Computed values

Crystal; Symmetry; Case; Theory; Remark; Average volume per atom [Å^3/atom]; experiment
Mo6W; I4/mmm; -; DFT (r2SCAN); -; 15.7; -
NiTiZn5; P4/mmm; +1.6% biaxial strain in the (001) plane; SevenNet-l3i5 (machine-learned potential); -; 15.4; -
Ge3HfLa2Rh4; P-4m2; +1% biaxial strain in the (100) plane; DFT (PBEsol); -; 18.9; -
MoNi4; I4/m; -; DFT (PBEsol); -; 11.2; volume 11.66 Å³/atom (diffraction)
Nb6Pd7; R-3m; -; hybrid DFT (HSE06); -; 16.2; -
GeLi2Se4Sn; Cm; -; SevenNet-0 (machine-learned potential); doubtful: it relaxed to a cell whose proportions differ from the given one's by over 8%; 25.4; -
TaP2; P6/mmm; -; DFT (PBEsol); -; 14.3; -
SiAs2O7; P63/m; -; SevenNet-0+D3(BJ) (machine-learned potential); -; 13.1; -
CuGeP2; Ama2; -; DFT (r2SCAN); -; 18.5; -
As4Be2GeSi; I-4; -; DFT (r2SCAN); -; 19.4; -
SnV2; I4/mmm; -; rSCAN; -; 15.7; -
AlAsRu3Y; P-6m2; -; PET-OMat-S (machine-learned potential); -; 17.0; -
Al5CoTi3W; P4mm; -; DFT (r2SCAN); -; 14.9; -
Al4AsGa8PSb10; Cm; -; PET-OMAD-S (machine-learned potential); -; 27.5; -
Ga2InMg3Pd2Ru; Amm2; -; BEEF-vdW; -; 17.7; -
AlGaSe2; I4/mcm; +0.5% biaxial strain in the (001) plane; hybrid DFT (HSE06); -; 23.9; -